First-principles data

When rhombohedral SnAl2BaO6 (space group No. 148) is calculated with DFT-r2SCAN, the ΔHf is -2.81 eV per atom. When Sn5SSeTe3 (space group Cm) is calculated with optB88-vdW (remark: doubtful: it includes the strain energy of another functional's geometry), the ΔHf is -0.37 eV per atom. When hexagonal silicon(IV) oxide (space group No. 182) is calculated with DFT-PBEsol (remark: without LO-TO splitting), the highest Γ-point phonon frequency is 1242 1/cm. In experiments on SiO2 (rutile (stishovite), P42/mnm), the highest zone-centre phonon is 967 cm⁻¹ (Raman scattering). When rhombohedral CaSrRbO6I (space group No. 146) is calculated with DFT-r2SCAN, the crystal density is 4.481 g/cm3, the average nearest-neighbor distance is 2.075 Å, the lattice parameter a is 6.221 Å, the unit-cell edge length c is 14.47 Å, the mean nearest-neighbour (NN) distance of strontium for a coordination number of 6 is 2.539 Å and the mean nearest-neighbour (NN) distance of calcium for a coordination number of 6 is 2.427 Å. We ran DFT (LDA) on trigonal Al2GaSc3N6 (space group No. 164) (on the lattice of Sc3InAl2N6) and found that its theoretical band gap Eg is 0.95 eV. When rhombohedral Ga6Ru2CaLi3 (space group No. 160) is calculated with SOGGA, the density of states within about 0.4 eV of the Fermi energy is 0.417 states/eV per atom and the alloy formation enthalpy from the R-3m parent compounds Ca2RuGa3 and Li2RuGa3 is 2.787 meV per atom. We ran MACE-MPA-0 (machine-learned potential) on monoclinic PtZrHf2S8 (space group No. 12) and found that its atomic volume is 22.5 Å³/atom. When tetragonal PtRh (space group No. 141) is calculated with r²SCAN+D3(BJ), the atomic volume is 14.3 Å³/atom. We ran WC on orthorhombic AgCd3Nb3Ta3 (space group No. 38) and found that its density of states within about 0.4 eV of the Fermi energy is 0.626 states/eV per atom. When ScZrGe4 (space group F-43m) is calculated with DFT-PBEsol, the wavenumber of the lowest-lying optical phonon at the Brillouin zone centre (negative if imaginary) is -66.47 1/cm. When tetragonal Zr3Y (space group No. 123) is calculated with r²SCAN-L, the density of states within about 0.2 eV of the Fermi energy is 1.427 states/eV per atom and the average Fermi velocity is 2.589 10⁵ m/s. We ran DFT-PBEsol on lithium niobite (LiNbO2) (-3% uniaxial strain along [11-20]) and found that its atomic volume is 9.2 Å³/atom. In experiments on unstrained LiNbO2 (P63/mmc), the volume is 9.66 Å³/atom (diffraction).